## wurtzite copper(I) iodide in #186, under uniaxial strain of +1% in the [0001] direction
PBE results
remark: without LO-TO splitting
highest zone-center phonon: 133 cm-1
measured: unstrained CuI (zinc blende (gamma), F-43m): highest zone-centre phonon 133.3 cm⁻¹ (single crystal, 10 K, first-order Raman scattering)

## ilmenite sodium antimonate, (0001)-plane biaxial strain: +2.4%
PBE results
remark: without LO-TO splitting
highest zone-center phonon: 602 cm-1

## CaCdGeP₂ in #186, under uniaxial strain of -1% in the [112̄0] direction
PBEsol results
remark: without LO-TO splitting
highest zone-center phonon: 306 cm-1

## inverse perovskite InNSc₃, (001)-plane biaxial strain: -3%
PBEsol results
remark: without LO-TO splitting
highest zone-center phonon: 571 cm-1

## tetragonal strontium magnesium tungstate, under 5 GPa pressure
PBE results
remark: without LO-TO splitting
highest zone-center phonon: 841 cm-1
measured: Sr2MgWO6 (I4/m) at ambient pressure: highest zone-centre phonon 857 cm⁻¹ (powder, Raman)

## ordered Hf₀.₅Ti₀.₅N in #123
PBE results
remark: without LO-TO splitting
highest zone-center phonon: 545 cm-1

## AgInSe₄Zn₂ in #6
PET-MAD-S 1.6 (machine-learned potential) results
remark: without LO-TO splitting
highest zone-center phonon: 237 cm-1

## O1-NiO2 in P-3m1, -0.75% biaxial strain in the (0001) plane
PET-OMAD-S+D3(BJ) (machine-learned potential) results
remark: without LO-TO splitting
highest zone-center phonon: 651 cm-1

## SnZnSeTe in P3m1
SevenNet-l3i5 (machine-learned potential) results
remark: without LO-TO splitting
highest zone-center phonon: 192 cm-1

## PbSSeZn in #160
PET-OMAD-S (machine-learned potential) results
remark: without LO-TO splitting
highest zone-center phonon: 215 cm-1

## Al₂N₃Sc in #156, constrained to the Al₂GaN₃ lattice
PBEsol results
remark: without LO-TO splitting
highest zone-center phonon: 871 cm-1

## CsCl-type ruthenium aluminide, (001)-plane biaxial strain: -2.4%
r²SCAN results
remark: without LO-TO splitting
highest zone-center phonon: 348 cm-1